First-principles data

PET-MAD-S 1.6 (machine-learned potential) gives the (1 0 0) face of tetragonal BaGa₄ in I4/mmm, No. 139 (6.8 Å thin film) a surface energy γ of 0.78 J/m2.

PBEsol predicts that the (1 0 0) face of tetragonal In₂Ir₂Sr in I4/mmm, No. 139 (6.7 Å thin film) has a surface energy γ of 1.13 J/m2.

r2SCAN predicts that Ag substituting for Mg in MgHgSi2P4 in I-4 (1 in 8) has a theoretical max. energy gap near E_F of 1.379 eV and a theoretical energy gap between occupied and unoccupied states of 0.091 eV.

LDA gives orthorhombic AgInSnZr in Pmmm, No. 47 a theoretical electronic band gap of 0.00 eV.

PBEsol gives Zn replacing Cu (site 2 of 2) in triclinic BaCuSr in P1, No. 1 (1 of 12 replaced) a substitution energy E_sub of -0.20 eV.

PBEsol predicts that the (1 0 0) face of tetragonal HgSSe₂Zn₂ in I4̄m2, No. 119 (4.0 Å thin film) has a surface energy γ of 0.28 J/m2.

WC predicts that a neutral Ba vacancy (site 1 of 2) in Ba3CaF8 in I4/mmm (24-atom cell, from the pure elements) has a ΔE_f of 13.76 eV.

r2SCAN+rVV10 gives the (100) surface of TiNi5Cu2 in I4/mmm (7.2 Å film) a work function φ of 4.70 eV.

r2SCAN gives rhombohedral La₈NP₃S₃ in R3̄m, No. 166 a unit cell dimension a of 8.375 Å, a c-axis length of 20.30 Å, a calculated density of 5.309 g/cm^3, a mean nearest-neighbour distance of 2.834 Å and a P–neighbour distance averaged over the 6 closest atoms of 2.941 Å.

HSE06 predicts that the (112̄0) face of rhombohedral CuFeSb in R3m, No. 160 (4.1 Å thin film) (remark: doubtful: it includes the strain energy of another functional's geometry) has a surface energy γ of 0.77 J/m2.

HSE06 gives the (112̄0) face of rhombohedral CuPt₂Zn in R3̄m, No. 166 (4.1 Å thin film) a work function φ of 4.82 eV.

M06-SX gives Hf replacing Nb in tetragonal lanthanum niobate (LaNbO₄) in I4₁/a, No. 88 (dopant: Hf, 25%) a theoretical max. energy gap near E_F of 5.414 eV, a theoretical energy gap between occupied and unoccupied states of 0.348 eV, a net spin magnetization integrated over the cell of 1 μB and a highest spin magnetic moment among all atomic sites of 0.312 μB. In the lab, undoped LaNbO4 (monoclinic fergusonite, C2/c) shows a band gap of 4.35 eV (powder, UV-vis diffuse reflectance).

HSE03 gives the (110) surface of Ta4MoCr in P4/mmm (8.9 Å film) a D(E) averaged from about 0.2 eV below to about 0.2 eV above E_F of 0.684 states/eV per atom.

PBEsol+U+SOC predicts that trigonal samarium oxysulfide (Sm₂O₂S) in P3̄m1, No. 164 has a highest spin magnetic moment among all atomic sites of 4.872 μB and a magnitude of the largest atomic orbital magnetic moment of 2.721 μB.

r2SCAN gives the (1 0 0) face of C11b molybdenum digermanide (4.9 Å thin film) a surface energy γ of 1.81 J/m2.

LDA predicts that Ba3Mg2Zn in P4/mmm has a D(E) averaged from about 0.4 eV below to about 0.4 eV above E_F of 0.837 states/eV per atom.

r2SCAN predicts that Sb replacing Se in tetragonal BeCu₂Se₄Si in I4̄2m, No. 121 (1 of 16 replaced) (remark: doubtful) has a theoretical max. energy gap near E_F of 0.294 eV.

rMS-RPBEl predicts that a 2D form of trigonal CS₂V₂ in P3̄m1, No. 164 (1L) has a D(E) averaged from about 0.2 eV below to about 0.2 eV above E_F of 0.325 states/eV per atom.

HSE06 predicts that the (112̄0) face of trigonal AlAs₃Ga₃P in P3m1, No. 156 (7.9 Å thin film) has a mean nearest-neighbour distance of 2.391 Å, a vertical distance between the film's topmost and bottommost nuclei of 6.476 Å and a shortest nearest-neighbor distance of 2.301 Å.

r2SCAN gives the (112̄0) face of trigonal CoNi₂Pt₂Si₄ in P3m1, No. 156 (3.9 Å thin film) a mean nearest-neighbour distance of 2.253 Å, a vertical distance between the film's topmost and bottommost nuclei of 2.582 Å and a shortest nearest-neighbor distance of 2.169 Å.

HSE06 predicts that orthorhombic ordered Cd₀.₅Zn₀.₅O in Pna2₁, No. 33 has a theoretical minimum direct band gap of 1.613 eV.

MVS gives monoclinic Bi₃Sb₃Te₈ in C2/m, No. 12 a D(E) averaged from about 0.4 eV below to about 0.4 eV above E_F of 0.361 states/eV per atom.

PBEsol predicts that Sn substituting for In in rock-salt InAs in Fm-3m (1 in 16) has a unit cell dimension a of 5.657 Å, an average of the 6 shortest interatomic distances from the doping site of 2.834 Å and an atomic volume change ΔΩ/Ω_0 of 0.067 %.

MS0 gives a neutral vacancy on the Sn sublattice (4-fold site) in rhombohedral BaSb₂Sn₄ in R3̄m, No. 166 (28-atom simulation cell) (remark: doubtful) a D(E) averaged from about 0.4 eV below to about 0.4 eV above E_F of 0.403 states/eV per atom.

WC predicts that the (110) surface of Mg2ZrTi in P4mm (4.2 Å film) (remark: doubtful: it includes the strain energy of another functional's geometry) has a surface energy γ of 1.29 J/m2.

rSCAN predicts that LaRuFeSi2 in I-4m2 has a D(E) averaged from about 0.4 eV below to about 0.4 eV above E_F of 0.609 states/eV per atom.

MACE-MPA-0 (machine-learned potential) predicts that a neutral vacancy on the Al sublattice in monoclinic Al₂AsIn₃Sb₄ in C2, No. 5 (30-atom host supercell, chemical potentials taken from the elemental phases) has a ΔE_f of 1.44 eV.

HSE06 gives the (0 0 1) face of cubic Al₁₂Ru in Im3̄, No. 204 (11.2 Å thin film) (remark: doubtful: it includes the strain energy of another functional's geometry) a surface energy γ of 1.20 J/m2.

PBEsol gives the (100) surface of CaCu2O3 in Pmmn (6.1 Å film) a D(E) averaged from about 0.2 eV below to about 0.2 eV above E_F of 0.750 states/eV per atom.

r2SCAN predicts that the (0 1 0) face of monoclinic ordered Mg₀.₇₅Zn₀.₂₅O in Cm, No. 8 (6.6 Å thin film) has a surface energy γ of 1.45 J/m2.

BLYP gives Co replacing Cu in monoclinic CuTeY₂ in P2₁/m, No. 11 (1 of 8 replaced) (remark: doubtful: it includes the strain energy of another functional's geometry) a substitution energy E_sub of -0.05 eV.

HSE06 predicts that Cl replacing S (site 1 of 3) in hexagonal InLa₃NiS₇ in P6₃, No. 173 (1 of 14 replaced) (remark: not the ground state; doubtful) has a theoretical max. energy gap near E_F of 1.199 eV.